2Ha-tantalum diselenide, strained +2.25% in shear between [1-100] and [0001] by HSE06+D3(BJ) → theoretical energy gap 0.00 eV [lab value: unstrained TaSe2 (2H, P63/mmc): band gap = 0 eV (a metal, no gap)]
rhombohedral LAO by HSE06+BSE → 589 nm refractive index with excitonic contributions included 2.152 [lab value: refractive index = 2 (at 1240 nm, spectroscopic ellipsometry)]
chalcopyrite LiInSe2 (space group I-42d) by PET-OMat-S+D3(BJ) (machine-learned potential) → average volume per atom 25.6 Å³/atom
Zn₂BeMgSe₄ (space group P3m1) by hybrid DFT (HSE06) → theoretical energy gap 3.01 eV
AuMoV₂ (space group P4/mmm) by AM05 → average volume per atom 14.5 Å³/atom
Hg6S5Se (space group Pmm2) by hybrid DFT (HSE06) → E_form -0.23 eV/atom
Al₂In₂CaBaTe₈ (space group P422), -3% (001) biaxial strain, out-of-plane dimension fixed by OFR2 → E_strain 13.44 meV atom⁻¹, average in-plane stress (tensile positive) -2.086 GPa
spinel titanium disulfide, -1.5% (110) biaxial strain by DFT-PBEsol (remark: without LO-TO splitting) → highest optical phonon frequency at Γ 387 1/cm
CdZn₃Ru₂Ti₆ (space group I4mm) by DFT-PBEsol → average volume per atom 15.2 Å³/atom
HgCdS₂ (space group C2), -1.2% (010) biaxial strain by DFT-PBEsol → lowest zone-centre optic mode frequency (negative when imaginary) 32.28 1/cm
Ga₃NSbAs (space group Cc) by DFT-PBEsol → mean density of states in a window of roughly ±0.4 eV centred on E_F 0.096 states/eV per atom, polycrystalline shear modulus in the Voigt-Reuss-Hill approximation 42.83 GPa, Hill Young's modulus E_H 108.7 GPa, maximum zone-centre vibrational frequency of the computational cell 577.1 1/cm, mixing energy relative to Ga₃NAs₂ and Ga₃NSb₂ in the Imm2 structure 16.57 meV atom⁻¹, Poisson's ratio (Hill) 0.269
In₃AlN₂PAs (space group P1) by r2SCANh → average volume per atom 18.8 Å³/atom